Computed values

Crystal, Space group, Method, Formation energy from the elements [eV per atom], observed
Ni5V3B12, "Pm, #6", DFT-r2SCAN, -0.4, -
DyRbS2, "R-3m, #166", r2SCAN+rVV10, -2.2, -
Mn3Co2Si3, P63/mcm, r2SCAN+rVV10, -0.4, -
VZrGe, "I4/mmm, #139", DFT-PBE, -0.7, -
AgKS, "Fddd, #70", r2SCAN+rVV10, -0.7, -
GaYK2Te4, "P-1, #2", DFT-r2SCAN, -1.2, -
MnSb2O6, "P-31m, #162", r2SCAN+U+rVV10, -1.8, -
LuTlO2, "P6_3/mmc, #194", DFT-PBE, -2.3, -
tetragonal LaOF, -, r2SCAN+rVV10, -4.1, "LaOF (R-3m): formation enthalpy = -4.184 eV/atom (powder, 298 K, oxide melt drop solution calorimetry)"
BaY3O5, Cmcm, DFT-PBE, -3.1, -
RbIF6, "Fm-3m, #225", DFT-HSE06, -1.9, -
Al2CaS4, "I-4, #82", DFT-r2SCAN, -1.6, -
Nd2Dy4O9, Cm, DFT-r2SCAN, -3.8, -
Ga2Ni6Si, "P-62m, #189", DFT-PBE, -0.4, -
TiMnLiI6, "P312, #149", r2SCAN+U+rVV10, -1.0, -
RuFe3Li2O8, "Cc, #9", DFT-HSE06, -1.6, -
Mn2LiNa3O6, "C2/m, #12", r2SCAN+U, -2.0, -
NiTi2P2, "P2_1/m, #11", DFT-r2SCAN, -1.2, -
SrLu2SnO6, P21, DFT-r2SCAN, -3.1, -
HgRbCl3, "C2/m, #12", r2SCAN+rVV10, -1.4, -
AuK3O2, "P4_2/mnm, #136", DFT-PBE, -1.0, -
Pt3Tl2SeS3, "Cm, #8", r2SCAN+rVV10, -0.5, -
ScYCl3, "C2/m, #12", DFT-r2SCAN, -2.1, -
PtAgF6, "C2/c, #15", DFT-r2SCAN, -1.5, -